Computed values

- Ga3Au4ScSr2 in P-4m2, no. 115: DFT-r2SCAN volume 22.1 Å³/atom
- In2Pt3Ca in P6/mmm, no. 191: DFT-r2SCAN volume 20.3 Å³/atom
- PuZnRbF6 in Imma, no. 74: r2SCAN+U volume 16.3 Å³/atom
- monoclinic barium carbonate: DFT-r2SCAN volume 15.7 Å³/atom; vs experiment: BaCO3 (Pnma): volume 15.23 Å³/atom (diffraction)